Computed values

crystal, space group, case, lab value, theory, result
Li2PdSb, F-43m, -, -, PBEsol, resistivity at 300 K 13.2 μΩ cm
CaCu2, Imma, -, -, r²SCAN, volume 18.2 Å³ per atom
YGaAl3N5, Imm2, "+1.5% biaxial strain parallel to (100), zero out-of-plane strain", -, LDA, calculated smallest direct gap 2.067 eV
LaIr3Zn2, P6/mmm, -, -, SevenNet-0 (machine-learned potential), formation energy -0.39 eV per atom
Cd5SeTe4, R3m, "-3% biaxial strain parallel to (0001), zero out-of-plane strain", -, PBEsol, lowest optical phonon at the zone centre (negative if imaginary) 18.18 cm⁻¹
SrZrNi2, P4/mmm, -, -, HSE06, formation energy -0.14 eV per atom
Ti3Ir2Pt, P4/mmm, under biaxial strain of +2.4% in the (001) plane, -, HISS+SOC, volume 15.1 Å³ per atom
MgY2B6, P6/mmm, -, -, LDA, formation energy -0.46 eV per atom
CdIn2GeO6, R-3, -, -, B1WC, calculated band gap 2.23 eV
ramsdellite-type TiO2, -, under biaxial strain of -1.2% in the (100) plane, "TiO2 (Pnma): a = 9.459, b = 2.958, c = 4.902 Å (diffraction, on the paper's own axes); unstrained TiO2 (TiO2-R (ramsdellite), Pnma): density 3.87 g/cm³", r²SCAN, lattice constant a 9.502 Å; lattice constant b 2.924 Å; lattice constant c 4.828 Å; density 3.955 g/cm³; mean distance to the nearest neighbour 1.877 Å; shortest distance from O to its first shell of neighbours 1.869 Å
Sc2GaP, Cmcm, -, -, MACE-MPA-0 (machine-learned potential), shear modulus (Hill average) 50.22 GPa; Young's modulus (Hill average) 125.6 GPa; Poisson's ratio (Hill average) 0.250; longitudinal speed of sound in a polycrystal 6.118 km/s; transverse speed of sound in a polycrystal 3.531 km/s; elastic Debye temperature 432.6 K
CdZnSeTe, P3m1, -, -, PET-OMat-S (machine-learned potential), volume 29.8 Å³ per atom